Computed values

Q: What does HSEsol give for CdPb4Te5 in I4/mmm?
A: The volume per atom is 32 A^3/atom.

Q: What does PBEsol+U give for CdZn2S2Se in Imm2, orthorhombic?
A: The volume per atom is 21 A^3/atom.

Q: What does GGA-PBEsol give for Ta2VAlN2 in P4/nmm, tetragonal?
A: The volume per atom is 12 A^3/atom.

Task: estimate the r²SCAN result for CaGeAs2O8 in C2/m, monoclinic.
Answer: volume per atom 12 A^3/atom

Q: What does MS1 give for Ca2Li3 in P-3m1, trigonal?
A: The volume per atom is 31 A^3/atom.

Q: What does PET-OMAD-S+D3(BJ) (machine-learned potential) give for Sr3Ti2ZrO9 in P-3m1, trigonal (biaxially strained by +1.2% in the (0001) plane)?
A: The volume per atom is 12 A^3/atom.

Task: estimate the r²SCAN result for RbAgZnO2 in I4mm, tetragonal.
Answer: volume per atom 19 A^3/atom

Task: estimate the GGA-PBEsol result for Mn5As in Cmmm, orthorhombic (remark: doubtful).
Answer: volume per atom 11 A^3/atom

Task: estimate the r²SCAN result for L12 Mn3Pt (-1.2% strain applied along the [110] axis).
Answer: volume per atom 15 A^3/atom
As measured, unstrained Mn3Pt (Pm-3m) has a volume of 14.08 Å³/atom (diffraction).

Task: estimate the r²SCAN result for hexagonal nickel nitride (biaxially strained by +2.4% in the (10-10) plane).
Answer: volume per atom 10 A^3/atom

Q: What does HSE give for CuNbO3 in C2/m (-2% biaxial strain in the (001) plane)?
A: The volume per atom is 14 A^3/atom.
As measured, unstrained CuNbO3 (C2/m) has a volume of 13.54 Å³/atom (diffraction).

Q: What does r²SCAN give for scandium(III) selenide (Sc2Se3) in C2/m, monoclinic?
A: The volume per atom is 24 A^3/atom.

Task: estimate the GGA-PBEsol result for NiAu in R-3m, rhombohedral.
Answer: volume per atom 14 A^3/atom

Q: What does LDA give for MgGa2SeSTe2 in P1, triclinic?
A: The volume per atom is 27 A^3/atom.

Q: What does HSE give for silver gallium telluride (AgGaTe2) in R3m, rhombohedral?
A: The volume per atom is 31 A^3/atom.
Measurements on AgGaTe2 (I-42d) find a volume of 29.51 Å³/atom (diffraction).

Q: What does r²SCAN give for Cd2Zn4S3Te3 in P3m1, trigonal?
A: The volume per atom is 26 A^3/atom.

Q: What does WC give for La5LuIn2N2 in I4/mmm, tetragonal?
A: The volume per atom is 25 A^3/atom.

Task: estimate the r2SCAN+rVV10 result for Zr2SnS6 in P-3m1, trigonal.
Answer: volume per atom 23 A^3/atom

Q: What does revTPSS give for Sn2GeSi in P-4m2 (-1% biaxial strain in the (001) plane)?
A: The volume per atom is 28 A^3/atom.

Task: estimate the GGA-PBEsol result for GaB2As3 in I-4m2, tetragonal.
Answer: volume per atom 16 A^3/atom

Task: estimate the LDA result for A15 V3Sn (biaxially strained by -0.5% in the (001) plane).
Answer: volume per atom 14 A^3/atom
Measurements on unstrained V3Sn (Pm-3n) find a volume of 15.35 Å³/atom (diffraction).

Task: estimate the PET-MAD-S 1.6+D3(BJ) (machine-learned potential) result for TeSe2 in C2, monoclinic (remark: doubtful: it relaxed to a cell whose proportions differ from the given one's by over 8%).
Answer: volume per atom 29 A^3/atom

Task: estimate the PET-OMat-S (machine-learned potential) result for ScFePt2 in C2/m, monoclinic.
Answer: volume per atom 15 A^3/atom

Task: estimate the GGA-PBEsol result for Ti3Mo2WGe2Si in Amm2.
Answer: volume per atom 15 A^3/atom